formula, symmetry, case, experiment, functional, calculated band gap [eV]
Sb2PI, R-3m, external pressure of 4.5 GPa, -, PBE, 0.00
Al7PAs6, R3m, -, -, PBE0+D3(BJ), 2.76
ordered Hf0.75Ti0.25O2, Cmmm, -, -, PBE, 1.77
rutile germania, P42/mnm, -, band gap 4.68 eV (rutile), PBEsol, 1.56
FeWS3Se, P3m1, -, -, r2SCAN, 0.00
niobium arsenide, I41md, +1.5% biaxial strain parallel to (100), "unstrained NbAs (I41md): band gap 0 eV (a metal, no gap)", r2SCAN, 0.00
Al8Te4Se3S, P3m1, "-3.6% biaxial strain in the (0001) plane, other dimensions held", -, HSE06@PBE, 1.20
3C-germanium carbide, -, +3.6% strain applied along the [111] axis, -, HSE06+D3(BJ)-ATM, 2.27
WCo2Ni2Si7, R3m, -, -, r2SCAN+rVV10, 0.00
CsAuSe, Cmcm, -, -, GW (G0W0 from PBE), 3.04
ordered Sn0.75Ge0.25O, Cm, -1% strain applied along the [001] axis, -, HSE06@PBE, 0.92
orthorhombic tridymite (silicon dioxide), C2221, -, SiO2 (phase not stated): band gap 9.0 eV (indirect), HSE06@PBE, 7.34
ferroelectric lithium tantalate, R3c, -, "band gap 4.8 eV (powder, UV-vis diffuse reflectance)", r2SCAN0, 6.37
W2MoSi6, C222, +0.75% uniaxial strain along [100], -, PW91, 0.00
rhombohedral perovskite LAO, -, -, band gap 5.6 eV (perovskite), PBE+D3(BJ), 3.83
CaZn3O4, P3m1, -, -, HSE06@PBE, 2.84